Computed values

LiPtAs (P63/mmc) by r2SCAN => net spin moment 0.00 μB/atom
Gd2NiSi3 (C2221) by r2SCAN => calculated density 6.76 g cm⁻³, energy of cohesion 5.29 eV/atom, D(EF) 0.39 per eV per atom
CdAl2S4 (R3m) by PBE => calculated density 3.48 g cm⁻³, energy above the convex hull of competing phases 99 meV per atom, energy of cohesion 3.72 eV/atom [measured: CdAl2S4 (thiogallate, I-4): density 3.06 g/cm³]
zircon-type YVO4 by r2SCAN => elastic shear modulus 53 GPa, modulus of elasticity 141 GPa [measured: Young's modulus 133 GPa]
Sr2Cu3O4Cl2 (I4/mmm) by HSE06 => calculated minimum direct energy gap 3.62 eV
YHfNbO6 (Cc) by PBE => cell volume per atom 12.2 Å³ per atom
TiNiH (Pmma) by r2SCAN => calculated density 6.27 g cm⁻³, energy above the convex hull of competing phases 113 meV per atom, energy of cohesion 4.27 eV/atom, D(EF) 0.47 per eV per atom
Cs2LiNbS4 (P-1) by PBE => cell volume per atom 32.6 Å³ per atom [measured: volume 30.37 Å³/atom (diffraction)]
CaCdPb (P-62m) by r2SCAN => E_f -0.51 eV/atom
Y2ReOs3 (P63/mmc) by PBE => E_f -0.28 eV/atom
HfWNi2Ir4 (Amm2) by r2SCAN => E_f -0.47 eV/atom
MgP2O6 (C2/c) by PBE0 => net spin moment 0.00 μB/atom
ordered Cs0.5Li0.5Cl (P4/nmm) by r2SCAN => net spin moment 0.00 μB/atom
Li4NbO2F3 (P63/mmc) by r2SCAN+rVV10 => cell volume per atom 8.6 Å³ per atom
CuGaSi2P4 (I-42m) by HSE06 => calculated bandgap 1.22 eV
MgPdO3 (R-3) by HSE06 => calculated minimum direct energy gap 3.46 eV
Pt3BrCl5 (C2) by HSE06 => calculated bandgap 2.09 eV
NaAg2MnCl6 (C2/m) by r2SCAN+U+rVV10 => cell volume per atom 23.4 Å³ per atom
ordered FeGa0.5Al1.5 (P4mm), no spin by r2SCAN => calculated density 5.82 g cm⁻³, energy of cohesion 3.99 eV/atom
CrO(OH) (P213) by PBE => largest atom-resolved magnetic moment 2.38 μB, saturation magnetization 0.00 T, magnetic energy difference ΔE = E_other − EFM (lowest-energy other order) -1 meV per magnetic atom
Cr2Mn2Ge2C (I4/mmm) by r2SCAN+rVV10 => net spin moment 0.00 μB/atom
ScMnCo2 (Fm-3m) by r2SCAN => calculated density 6.83 g cm⁻³, energy of cohesion 4.37 eV/atom, D(EF) 0.59 per eV per atom
AcHCl2 (P63/mmc) by rev-vdW-DF2 => E_exf 11.9 meV/Å^2
Mg2MoO4Cl2 (Amm2) by PBE => cell volume per atom 32.0 Å³ per atom
Tl2ZnCrF6 (P4/mmm) by HSE06 => redshift of the HSE06 gap Eg upon FM alignment of the moments 0.36 eV, Eg (HSE06, FM) 2.96 eV
MnInCl3 (R-3) by r2SCAN => μ_0M (r2SCAN) 0.00 T
U3Si2B4 (Cmmm) by r2SCAN => cell volume per atom 13.1 Å³ per atom
Na2SrCo(PO4)2 (P21/c) by r2SCAN+U (remark: the magnetic order is undecided) => largest atom-resolved magnetic moment 2.64 μB, saturation magnetization 0.00 T, magnetic energy difference ΔE = E_other − EFM (lowest-energy other order) 0.0 meV per magnetic atom
Li2SnO3 (C2/m) by r2SCAN+U => net spin moment 0.00 μB/atom
LaRe4Sb12 (Im-3) by r2SCAN => net spin moment 0.19 μB/atom
K2Sc4O7 (P-31m) by PBE => net spin moment 0.00 μB/atom
Na2H2F3(HF2) (C2/m) by HSE06 => net spin moment 0.00 μB/atom